Pb4C3Ge (P3m1)
functional: rev-vdW-DF2
calculated density: 8.870 g/cc
nearest-neighbor distance averaged over all atoms: 2.375 angstrom
lattice parameter a: 3.873 angstrom
lattice constant c: 13.51 angstrom
Pb-site bond distance averaged over the first neighbor shell: 2.343 angstrom

Pb2SSe (P4/mmm), +3% uniaxial strain along [001], other dimensions held
functional: MACE-MPA-0 (machine-learned potential)
E_strain: 7.537 meV atom⁻¹
longitudinal stress in uniaxial tension (+) or compression (−): 2.609 GPa

CdV2Se4 (Fd-3m)
functional: MACE-MPA-0 (machine-learned potential)
min. optical phonon freq. at Γ (imag. as negative): -34.79 cm⁻¹

Ca2ZrTiO6 (Fm-3m)
functional: DFT (PBEsol)
total-energy difference E − E_P4/mmm: -15.45 meV atom⁻¹

alpha-Mg, -2.4% isotropic strain within the (11-20) plane
functional: PET-OMAD-S (machine-learned potential)
min. optical phonon freq. at Γ (imag. as negative): 121.1 cm⁻¹

ZB GaAs
functional: PBE+SOC
remark: doubtful: the gap is so narrow that the bands may be crossed or inverted
calculated smallest valence-to-conduction band gap at the same k-point: 0.034 eV
measured: band gap 1.4 eV (cubic, 298 K)

BaCaZr2O6 (P4/mmm), input structure: variant 2 in space group P4/mmm
functional: LDA (VWN)
remark: doubtful: it includes the strain energy of another functional's geometry
ΔE relative to P4/mmm (form 1): -4.21 meV atom⁻¹

Zn4GeSiO8 (I-4), ε_[110] = +1%, uniaxial
functional: PBEsol+D3
effective mass of electrons: 0.28 m_e

Mg2Cd2ZnHgTe6 (C2)
functional: CHGNet 0.3.0 (machine-learned potential)
average volume per atom: 34.5 Å^3/atom

NbMoIrAg (Pmm2)
functional: DFT-LDA
calculated energy gap: 0.00 eV

Mn6SnO8 (Immm)
functional: PBE+U
magnetic moment per atom: 1.20 μ_B/atom

Cd5Al3 (Amm2), (001) biaxial strain, ε_∥ = -1.5%, ε_⊥ = 0
functional: DFT-LDA
DOS near E_F (about ±0.2 eV): 0.349 states/eV per atom

Cd3HgS2Se2 (Pmm2), -1.5% isotropic strain within the (100) plane
functional: B3LYP
calculated energy gap: 1.58 eV

NbWSe2Te2 (P3m1), -3% biaxial strain in the (0001) plane
functional: rev-vdW-DF2
strain perpendicular to the (0001) plane: 1.336 %

ScInN2 (R-3m)
functional: GW (G0W0@PBE)
calculated energy gap: 2.66 eV

CaC2-type LuC2 (I4/mmm)
functional: DFT (r2SCAN)
average volume per atom: 12.7 Å^3/atom

Pb (Fm-3m), under 3 GPa
functional: PET-OMAD-S (machine-learned potential)
average volume per atom: 28.2 Å^3/atom
measured: Pb (Fm-3m) at ambient pressure: volume 30.33 Å³/atom (diffraction)

Na2S (P63/mmc), under 2 GPa
functional: HSE06@PBE
calculated energy gap: 2.85 eV

CrWN2 (P3m1), P3m1 configuration, 6% heteroatomic pairs
functional: DFT (r2SCAN)
remark: doubtful: it includes the strain energy of another functional's geometry
configurational energy (P63/mmc ordering taken as zero): 80.44 meV atom⁻¹

CdZn4SSe4 (Imm2)
functional: DFT (PBEsol)
remark: doubtful
mean clamped-ion dielectric constant: 7.258
long-wavelength index of refraction (isotropic average): 2.694

MnFeNi6 (P4/mmm), [001] axis strained by +1.6%, remaining dimensions unchanged
functional: MEAM (force field)
E_strain: 2.299 meV atom⁻¹
longitudinal stress in uniaxial tension (+) or compression (−): 4.028 GPa

ZrTi2VSi4 (Pmmm), strained +3% in shear between [100] and [010]
functional: DFT (PBEsol)
DOS near E_F (about ±0.2 eV): 0.572 states/eV per atom
E_strain: 3.220 meV atom⁻¹
τ: 2.342 GPa

HfZrSe4 (Cmmm)
functional: PET-OMat-S (machine-learned potential)
average volume per atom: 26.7 Å^3/atom

AgBiO2 (P4mm)
functional: SevenNet-l3i5+D3(BJ) (machine-learned potential)
formation energy: -0.64 eV/atom